DFT results

According to PBE+D3(BJ), fluorite-type germania has a volume of 9.2 Å³/atom. Experimentally, GeO2 (P42/mnm) has a volume of 9.22 Å³/atom (diffraction).

At the PBE+rVV10L level, Sn2SSe (Pmm2) (+1% biaxial strain in the (001) plane) shows a volume of 26.4 Å³/atom.

According to MACE-MPA-0+D3(BJ) (machine-learned potential), delafossite CuGaO2 (R-3m) has a volume of 11.2 Å³/atom. Experimentally, it has a volume of 11.32 Å³/atom (diffraction).

According to PW91, CsMn2P2 (I4/mmm, no. 139) (biaxially strained by -1.6% in the (001) plane) has a volume of 21.1 Å³/atom. In experiments on unstrained CsMn2P2 (I4/mmm), the volume is 23.87 Å³/atom (diffraction).